Simulation summary

AgAuBr₅ in C2/m, -0.8% equibiaxial strain in (100) by r²SCAN+D3(BJ) -> DOS within ~0.2 eV of E_F 0.269 states/eV per atom, energy difference ΔE with respect to the unstrained lattice 0.717 meV atom⁻¹, direction-averaged in-plane stress σ_ip (positive for tension) -0.469 GPa
Hf3Fe4In in R-3m by DFT-HSE06 -> DOS within ~0.2 eV of E_F 0.509 states/eV per atom
ReUB₃ in P6₃/mmc, +3.6% equibiaxial strain in (0001) by DFT-r2SCAN -> DOS within ~0.2 eV of E_F 0.780 states/eV per atom, energy difference ΔE with respect to the unstrained lattice 54.79 meV atom⁻¹, direction-averaged in-plane stress σ_ip (positive for tension) 20.13 GPa
Sc₂FeGe₄Sn₂ in I4/mmm by DFT-PBEsol -> DOS within ~0.2 eV of E_F 0.360 states/eV per atom
cubic Mn3Ga in Fm-3m, +1% biaxial strain in the (111) plane by DFT (LDA) -> DOS within ~0.2 eV of E_F 1.148 states/eV per atom, ⟨v_F⟩ 1.632 10⁵ m/s, near-E_F spin polarization 82.46 %, largest single-site spin moment (m_max) 1.970 μ_B, MAE (positive for easy axis) -0.002 meV atom⁻¹, volumetric magnetocrystalline anisotropy K_mc (positive for easy axis, negative for easy plane) -0.025 MJ/m³ [experimental value: unstrained Mn3Ga (D0_22, I4/mmm): magnetic anisotropy constant = 1 MJ/m³ (298 K); unstrained Mn3Ga (I4/mmm): ordered moment = 2 μB (powder, for Mn, neutron diffraction)]
Al₂ZnW in I4/mmm by vdW-DF-cx -> DOS within ~0.2 eV of E_F 0.081 states/eV per atom
AuGeSb in F4̄3m, under uniaxial strain of +2% in the [110] direction by WC -> DOS within ~0.2 eV of E_F 0.284 states/eV per atom, ⟨v_F⟩ 7.921 10⁵ m/s
MnAu₃NaTe₄ in P4̄3m, in the unit cell of NaAu₃TiTe₄ by DFT-HSE06 (remark: doubtful) -> DOS within ~0.2 eV of E_F 0.349 states/eV per atom